Calculated properties

Crystal  Space group  Theory  Remark  Result  experiment
ZrFe6Sn6  P6/mmm  DFT (r2SCAN)  -  max. atomic moment 2.71 Bohr magnetons; volume magnetization μ0M 0.00 T; absolute value of the spin polarization at EF 0.00 %; energy by which FM order is favored over the best competing order -8 meV per magnetic atom  -
Ruddlesden–Popper Sr3V2O7  -  hybrid DFT (HSE06)  -  max. atomic moment 0.76 Bohr magnetons; volume magnetization μ0M 0.00 T; energy by which FM order is favored over the best competing order -6 meV per magnetic atom  -
Sc3Te  Cmcm  DFT (r2SCAN)  the magnetic order is undecided  max. atomic moment 0.20 Bohr magnetons; volume magnetization μ0M 0.12 T; absolute value of the spin polarization at EF 12 %; energy by which FM order is favored over the best competing order 2 meV per magnetic atom  -
MnGa2  P4/mmm  DFT (r2SCAN)  -  max. atomic moment 2.54 Bohr magnetons; volume magnetization μ0M 0.00 T; absolute value of the spin polarization at EF 0.00 %; energy by which FM order is favored over the best competing order -30 meV per magnetic atom  -
Co3Ga2Ge2  Immm  DFT (r2SCAN)  -  max. atomic moment 0.81 Bohr magnetons; volume magnetization μ0M 0.19 T; absolute value of the spin polarization at EF 4 %; energy by which FM order is favored over the best competing order 13 meV per magnetic atom  -
Na2CuF4  P2_1/c  r²SCAN+U  the magnetic order is undecided  max. atomic moment 0.80 Bohr magnetons; volume magnetization μ0M 0.14 T; energy by which FM order is favored over the best competing order 0.0 meV per magnetic atom  -
CeCo2Zn  P6_3/mmc  DFT (r2SCAN)  -  max. atomic moment 1.63 Bohr magnetons; volume magnetization μ0M 0.00 T; absolute value of the spin polarization at EF 0.00 %  -
antiperovskite Ca3GeN  -  DFT (r2SCAN)  the magnetic order is undecided  max. atomic moment 0.30 Bohr magnetons; volume magnetization μ0M 0.06 T; absolute value of the spin polarization at EF 44 %; energy by which FM order is favored over the best competing order 2 meV per magnetic atom  -
TiCrAs  P-62m  DFT (r2SCAN)  -  max. atomic moment 2.54 Bohr magnetons; volume magnetization μ0M 0.54 T; absolute value of the spin polarization at EF 50 %; energy by which FM order is favored over the best competing order 90 meV per magnetic atom  -
K2FeO4  Pnma  r²SCAN+U  the magnetic order is undecided  max. atomic moment 1.42 Bohr magnetons; volume magnetization μ0M 0.00 T; energy by which FM order is favored over the best competing order -1 meV per magnetic atom  -
Sc2Fe3Ir  R-3m  DFT (r2SCAN)  -  max. atomic moment 2.75 Bohr magnetons; volume magnetization μ0M 0.84 T; absolute value of the spin polarization at EF 29 %; energy by which FM order is favored over the best competing order 176 meV per magnetic atom  -
monoclinic Cr3Se4  C2/m  r²SCAN+rVV10  -  max. atomic moment 3.36 Bohr magnetons; volume magnetization μ0M 0.85 T; absolute value of the spin polarization at EF 100 %; energy by which FM order is favored over the best competing order 22 meV per magnetic atom  ordered moment 4 μB (for Cr, 4.2 K, Cr I site)
PrMn4Al8  I4/mmm  DFT (r2SCAN)  4f moments left out  max. atomic moment 2.89 Bohr magnetons; volume magnetization μ0M 0.00 T; absolute value of the spin polarization at EF 0.00 %; energy by which FM order is favored over the best competing order -5 meV per magnetic atom  -
TaCo2B  Pnma  DFT (r2SCAN)  the magnetic order is undecided  max. atomic moment 0.35 Bohr magnetons; volume magnetization μ0M 0.00 T; absolute value of the spin polarization at EF 0.00 %; energy by which FM order is favored over the best competing order -2 meV per magnetic atom  -
CrOs3  P63/mmc  DFT (r2SCAN)  -  max. atomic moment 1.37 Bohr magnetons; volume magnetization μ0M 0.00 T; absolute value of the spin polarization at EF 0.00 %; energy by which FM order is favored over the best competing order -24 meV per magnetic atom  -
rhombohedral FeF3  R-3c  DFT (r2SCAN)  -  max. atomic moment 3.99 Bohr magnetons; volume magnetization μ0M 0.00 T; energy by which FM order is favored over the best competing order -188 meV per magnetic atom  ordered moment 4.45 μB (rhombohedral, for Fe, neutron diffraction), saturation magnetisation 0.004 T (300 K, weak ferromagnetic moment)
V3Te4Se2  C2/m  r²SCAN+rVV10  the magnetic order is undecided  max. atomic moment 1.72 Bohr magnetons; volume magnetization μ0M 0.24 T; absolute value of the spin polarization at EF 31 %; energy by which FM order is favored over the best competing order 3 meV per magnetic atom  -
L10 FeNi  P4/mmm  DFT (r2SCAN)  -  max. atomic moment 2.95 Bohr magnetons; volume magnetization μ0M 1.84 T; absolute value of the spin polarization at EF 55 %; energy by which FM order is favored over the best competing order 136 meV per magnetic atom  Fe0.5Ni0.5 (alloy, Fm-3m): ordered moment 2.54 μB (single crystal, for Fe, 300 K, disordered, neutron scattering); FeNi (Fm-3m): saturation magnetisation 1.596 T (298 K)
Y2Co7B3  P6/mmm  DFT (r2SCAN)  -  max. atomic moment 1.96 Bohr magnetons; volume magnetization μ0M 0.48 T; absolute value of the spin polarization at EF 61 %; energy by which FM order is favored over the best competing order 5 meV per magnetic atom  ordered moment 1.66 μB (for Co, Co 2c site, neutron diffraction), saturation moment per atom 0.1767 μB (polycrystal, 4.2 K, magnetisation to 9 T)
CuFeO3  R-3  r²SCAN+U+rVV10  -  max. atomic moment 3.82 Bohr magnetons; volume magnetization μ0M 0.72 T; energy by which FM order is favored over the best competing order -260 meV per magnetic atom  -
Mn3GeO6  R3  hybrid DFT (HSE06)  the magnetic order is undecided  max. atomic moment 4.13 Bohr magnetons; volume magnetization μ0M 0.00 T; energy by which FM order is favored over the best competing order -50 meV per magnetic atom  -
NiMnSc2O6  P21/c  r²SCAN+U  -  max. atomic moment 2.65 Bohr magnetons; volume magnetization μ0M 0.59 T; energy by which FM order is favored over the best competing order 1 meV per magnetic atom  -
Sc3Fe7B2  P63/mmc  DFT (r2SCAN)  -  max. atomic moment 2.64 Bohr magnetons; volume magnetization μ0M 0.97 T; absolute value of the spin polarization at EF 5.3 %; energy by which FM order is favored over the best competing order 19 meV per magnetic atom  -
Ni3Rh13  Amm2  DFT (r2SCAN)  -  max. atomic moment 1.10 Bohr magnetons; volume magnetization μ0M 0.63 T; absolute value of the spin polarization at EF 1 %; energy by which FM order is favored over the best competing order 29.6 meV per magnetic atom  -